DFT results

r2SCAN+rVV10 run on KNi2F6 (P-31m) finished: E_form = -2.34 eV per atom
DFT-HSE06 run on Ba2PtTe (R-3m) finished: calculated minimum vertical gap between the valence and conduction bands = 1.73 eV
r2SCAN+U+rVV10 run on Mn2O3 (C2/c) finished: mass density = 5.10 g cm⁻³, decomposition energy (negative if stable) = 33 meV/atom; vs lab value: Mn2O3 (bixbyite, Ia-3): density = 5.1 g/cm³
r2SCAN+U run on monoclinic Cr₂NiO₇ (#4), metal: Li, role: cathode finished: average voltage vs. Li down to 1.5 V = 2.74 V, Li storage capacity down to 1.5 V = 781 mAh/g, relative volume change upon reaction with lithium down to 1.5 V = 2 %
DFT-r2SCAN run on B2 PdZr (#221) finished: mass density = 8.82 g cm⁻³, E_coh = 5.47 eV per atom, total density of states (TDOS) at EF = 1.08 per eV per atom
DFT-r2SCAN run on triclinic Ta₂Ca₃O₈ (#1) finished: E_form = -3.31 eV per atom
r2SCAN+rVV10 run on rhombohedral Sb (R-3m) finished: mean atomic volume = 30.7 Å^3/atom; vs lab value: volume = 30.20 Å³/atom (diffraction)
HSEsol run on monoclinic NbS₂Cl₂ (#12) finished: mean atomic volume = 23.1 Å^3/atom; vs lab value: volume = 21.90 Å³/atom (diffraction)
r2SCAN+D4 run on triclinic (C₂H₄O)(Br₂) (#2) finished: E_form = -0.28 eV per atom
DFT-r2SCAN run on cubic PtSbS (#198) finished: E_form = -0.46 eV per atom
r2SCAN+U+rVV10 run on cubic CrAuCs₂Cl₆ (#225) finished: E_form = -1.54 eV per atom
r2SCAN+rVV10 run on orthorhombic SrCl₂O₄ (#68) finished: mean atomic volume = 15.4 Å^3/atom; vs lab value: volume = 16.28 Å³/atom (293 K, diffraction)
DFT-r2SCAN run on cubic ZnRuTi₂ (#225) finished: magnetic moment = 0.00 μB/atom
DFT-r2SCAN run on orthorhombic InBa₂BS₅ (#26) finished: mass density = 3.94 g cm⁻³, decomposition energy (negative if stable) = 19 meV/atom, E_coh = 4.57 eV per atom
DFT-r2SCAN run on tetragonal AlKTe₂ (#119) finished: magnetic moment = 0.00 μB/atom
DFT-r2SCAN run on tetragonal Tl₃Zr₂Ge₂Te₂ (#139) finished: mean atomic volume = 25.3 Å^3/atom